First-principles data

alpha-ThSi2-type lanthanum digermanide by DFT-HSE06 -> lowest optical phonon at the zone centre (negative if imaginary) 64.27 cm⁻¹
Lu2TeS (R3m) by DFT-PBEsol (remark: without LO-TO splitting) -> highest zone-center phonon frequency 314 cm⁻¹
Ag2SnPbBr6 (#8), +2% (001) biaxial strain by DFT-r2SCAN -> lowest optical phonon at the zone centre (negative if imaginary) 16.42 cm⁻¹, mean electronic relative permittivity 3.918, long-wavelength refractive index (mean over directions) 1.979
InB2AsSb2 (#156) by BEEF-vdW (remark: without LO-TO splitting) -> highest zone-center phonon frequency 583 cm⁻¹
InGa2SbN4 (#160) by DFT (LDA) -> density of states within about 0.2 eV of the Fermi level 0.474 states/eV per atom
ZrNi5 (#65) by DFT-HSE06 (remark: without LO-TO splitting) -> highest zone-center phonon frequency 255 cm⁻¹
YNbSe4 (C2/c) by MACE-MPA-0 (machine-learned potential) -> shear modulus (Hill average) 9.23 GPa, Young's modulus (Hill average) 26.02 GPa, Poisson's ratio (Hill average) 0.409, longitudinal speed of sound in a polycrystal 3.317 km/s, transverse speed of sound in a polycrystal 1.300 km/s, elastic Debye temperature 149.6 K
Hg3S2Se (#44), lattice fixed to that of Cd3S2Se by HISS -> theoretical band gap 0.57 eV
Ca2Co3Au (#166), +1% (10-10) biaxial strain by DFT-r2SCAN -> density of states within about 0.2 eV of the Fermi level 0.592 states/eV per atom, spin polarisation near the Fermi level -58.71 %, largest spin moment on one atom 1.695 μB, energy relative to the unstrained cell 1.592 meV/atom, mean in-plane stress, positive in tension 1.445 GPa
Be2SbN3 (Cmc21), at 10 GPa by DFT-PBEsol -> static dielectric constant 11.5
Rb3CdH5 (#140) by r2SCAN+D4 -> formation energy -0.27 eV per atom
Ca2Mg2Si3Ge3 (#6) by PET-OMAD-S (machine-learned potential) -> formation energy -0.20 eV per atom
TiZrSeTe3 (#156) by PBEsol+DMFT -> largest lasting moment of a d shell in the paramagnet 0.087 μB, largest instantaneous moment of a d shell 1.510 μB, mass enhancement of the quasiparticles 1.043
SrSiN2 (I-42d) by DFT-HSE06 -> theoretical band gap 4.65 eV [lab value: SrSiN2 (P21/c): optical gap 4.2 eV (roughly, at an unstated temperature)]
Rh2CuAl3 (P3m1) by DFT-r2SCAN (remark: doubtful) -> resistivity times mean free path, ρλ (along c) 29.15 10⁻¹⁶ Ω m²
rhombohedral alite (tricalcium silicate), +1% [0001] uniaxial strain, lateral dimensions fixed by rigid-ion Morse (force field) -> energy relative to the unstrained cell 0.637 meV/atom, uniaxial stress, positive in tension 1.437 GPa
MnNbVO6 (#1) by DFT-PBEsol (remark: doubtful) -> hole mass (harmonic mean over directions) 3.794 m_e
NbPd2Al (#123) by DFT (LDA) -> density of states within about 0.2 eV of the Fermi level 0.577 states/eV per atom, mean Fermi velocity 4.788 10⁵ m/s, shear modulus (Hill average) 84.71 GPa, Young's modulus (Hill average) 223.9 GPa, elastic constant C11 315.1 GPa, elastic constant C12 127.5 GPa
Cd4Hg3S6Se (#160) by GAM -> theoretical band gap 0.00 eV
HfIn2N2 (Pm) by rVV10 -> density 8.453 g/cm³, mean distance to the nearest neighbour 2.172 Å, lattice constant a 6.254 Å, lattice constant b 3.315 Å, lattice constant c 8.641 Å, β of the conventional cell 107.0 °
Nb3Mo3Al2 (#25) by DFT-PBEsol -> electron-phonon coupling constant λ 0.815, electrons' mean free path at 300 K 1.654 nm
Zn3Zr2TiN6 (#157) by DFT-PBEsol -> volume 11.6 Å³ per atom
Cs2AuCl (#166) by SevenNet-0 (machine-learned potential) -> lowest optical phonon at the zone centre (negative if imaginary) 33.02 cm⁻¹
CdZn3S4 (#160), at a pressure of 6 GPa by DFT-PBEsol -> static dielectric constant 8.6
La2NiPtBi2 (#115) by DFT-PBEsol -> volume 25.7 Å³ per atom
chromium tetraboride (#71), +0.8% (001) biaxial strain by PET-OMAD-S (machine-learned potential) (remark: without LO-TO splitting) -> highest zone-center phonon frequency 926 cm⁻¹
MnCu2Ga (#225) by PET-OMat-S (machine-learned potential) -> lowest optical phonon at the zone centre (negative if imaginary) 144.3 cm⁻¹
HfZr4Se10 (P-3m1) by DFT-HSE06 -> theoretical band gap 1.00 eV
Mo2Ru2CN (Pm) by DFT-PBEsol (remark: without LO-TO splitting) -> highest zone-center phonon frequency 609 cm⁻¹
YbWO4 (#65) by DFT-r2SCAN -> bulk modulus 173 GPa
Ba4CaSe5 (R-3m), +1.12% shear strain between [0001] and [1-100] by DFT-r2SCAN -> lowest optical phonon at the zone centre (negative if imaginary) 40.52 cm⁻¹
Zn3Cd2In2S8 (#22), -1.2% (001) biaxial strain by DFT-r2SCAN (remark: without LO-TO splitting) -> highest zone-center phonon frequency 337 cm⁻¹